{"compound": "ilmenite NiTiO3(0001) surface", "system": "4.5 Å film", "method": "PET-OMat-S (machine-learned potential)", "remark": "not the ground state", "surface energy γ [J/m^2]": 1.75}
{"compound": "β-Sn3N4(0001) surface", "space_group": "P63/m", "system": "5.2 Å film", "method": "PBE+D3(BJ)", "remark": "doubtful: it includes the strain energy of another functional's geometry", "surface energy γ [J/m^2]": 1.64}
{"compound": "HfZr3CN3", "space_group": "Amm2", "system": "neutral native N interstitial (N_i), 32-atom cell, from the pure elements", "method": "PBE", "remark": "doubtful: it includes the strain energy of another functional's geometry", "ΔE_f [eV]": 3.02}
{"compound": "C15 HfZn2", "space_group": "Fd-3m", "method": "vdW-DF-cx", "near-Fermi-level density of states (DOS, window half-width ≈ 0.4 eV) [states/eV per atom]": 0.937}
{"compound": "ordered Al0.5Ga0.5As", "space_group": "Cm", "method": "GFN1-xTB (tight binding)", "atomic volume [Å^3/atom]": 22.8}
{"compound": "ordered In2.5Al0.5NSb2", "space_group": "Pm", "method": "PBE", "near-Fermi-level density of states (DOS, window half-width ≈ 0.4 eV) [states/eV per atom]": 0.197}
{"compound": "IrRuNi2Cu4Al8", "space_group": "Immm", "method": "rSCAN", "near-Fermi-level density of states (DOS, window half-width ≈ 0.4 eV) [states/eV per atom]": 0.349}
{"compound": "Hf3TiCN3(110) surface", "space_group": "P4mm", "system": "4.5 Å film", "method": "PBE", "remark": "doubtful", "near-Fermi-level density of states (DOS, window half-width ≈ 0.2 eV) [states/eV per atom]": 0.441}
{"compound": "CdP2", "space_group": "Pna21", "system": "neutral P monovacancy (V_P) (site 1 of 2), 24-atom cell", "experiment": "undoped CdP2 (P43212): band gap = 2.02 eV (single crystal, 293 K)", "method": "r2SCAN", "calculated widest band gap in the vicinity of the Fermi level [eV]": 0.555, "calculated HOMO-LUMO energy gap ΔE_HL [eV]": 0.196}
{"compound": "InSbSe2Te", "system": "substitutional Sn on the Sb site (Sn_Sb) in a sheet, 25% Sn", "method": "PBE", "remark": "doubtful", "workfunction [eV]": 5.12}
{"compound": "Cu2SeBr(11-20) surface", "space_group": "R3m", "system": "7.7 Å film", "method": "PBEsol", "average nearest-neighbour interatomic distance [Å]": 2.298, "slab thickness between the outermost nuclei [Å]": 6.131, "minimum nearest-neighbour distance [Å]": 2.265}
{"compound": "CuI", "space_group": "P3m1", "system": "freestanding sheet, 3 layers", "experiment": "CuI (F-43m): electron affinity = 3 eV", "method": "PBEsol+D3(BJ)", "EA [eV]": 3.05}
{"compound": "MgYAg", "space_group": "P31m", "system": "neutral Ag on the Y site (Ag_Y), 27-atom cell, from the pure elements", "method": "LDA", "remark": "doubtful: it includes the strain energy of another functional's geometry", "ΔE_f [eV]": 1.55}
{"compound": "NaLaHfZrO6", "space_group": "I-4", "method": "PBEsol", "formation energy per atom [eV/atom]": -3.30}
{"compound": "C40 NbSi2(0001) surface", "space_group": "P6222", "system": "6.6 Å film", "experiment": "NbSi2 (P6222): work function = 4.18 eV (298 K)", "method": "PBEsol", "workfunction [eV]": 4.15}
{"compound": "ordered Ba0.5Ca0.5WO4", "space_group": "I-4", "method": "r2SCAN", "calculated E_g [eV]": 4.73}
{"compound": "ThRhAl", "space_group": "P-62m", "system": "(10-10) surface, 18.4 Å film", "method": "LDA", "near-Fermi-level density of states (DOS, window half-width ≈ 0.2 eV) [states/eV per atom]": 0.719}
{"compound": "Mg2SnSiN4", "space_group": "I-4", "system": "(100) surface, 11.8 Å film", "method": "PBE", "average nearest-neighbour interatomic distance [Å]": 1.877, "slab thickness between the outermost nuclei [Å]": 11.11, "minimum nearest-neighbour distance [Å]": 1.721}
{"compound": "full-Heusler CrCo2Al(110) surface", "system": "4.0 Å film", "method": "WC", "remark": "doubtful: it includes the strain energy of another functional's geometry", "surface energy γ [J/m^2]": 2.55}
{"compound": "Al2PAs", "space_group": "Pmn21", "method": "PBEsol", "unit-cell edge length a [Å]": 3.946, "b-axis length [Å]": 7.897, "unit cell dimension c [Å]": 5.571, "density [g/cm³]": 3.058, "average nearest-neighbour interatomic distance [Å]": 2.392, "minimum nearest-neighbour distance [Å]": 2.374}
{"compound": "AlBNAs(010) surface", "space_group": "Cm", "system": "3.9 Å film", "method": "LDA", "remark": "doubtful: it includes the strain energy of another functional's geometry", "surface energy γ [J/m^2]": 1.76}
{"compound": "MoWReS5Se", "system": "freestanding sheet", "method": "PBEsol", "formation energy per atom [eV/atom]": -0.69}
{"compound": "MnBi2Te4", "space_group": "R-3m", "experiment": "ordered moment = 4.04 μB (for Mn, 10 K, neutron powder diffraction)", "method": "r2SCAN+D3(BJ)", "highest spin moment of any atom [Bohr magnetons]": 4.379}
{"compound": "In2Ga2AlPAs4", "space_group": "Cm", "method": "r2SCAN", "electron effective mass [m_e]": 0.07}